First-principles data

Formula & Symmetry & System & Theory & Remark & Result & experiment \\
\hline
Y$_{6}$ScAlN$_{8}$ & P2/m & - & PBEsol & - & avg. NN distance at the Al site (6 neighbors) 2.254 angstrom & - \\
Ni$_{3}$Au$_{3}$Sn$_{2}$ & R$\bar{3}$m & +1.5% equibiaxial strain in (11$\bar{2}$0) & PBE & - & electronic DOS in a window of about ±0.2 eV centered on the Fermi energy 0.459 states/eV per atom & - \\
rock salt CsF & Fm$\bar{3}$m & - & LDA & without LO-TO splitting & highest phonon wavenumber at q = 0 (without LO–TO splitting) 136 cm^-1 & CsF (Fm-3m): highest zone-centre phonon 127 cm⁻¹ (film, far-infrared transmission) \\
Hf$_{2}$Ag & I4/mmm & +3% equibiaxial strain in (001) & PBEsol & - & lattice strain perpendicular to the (001) planes -3.934 % & - \\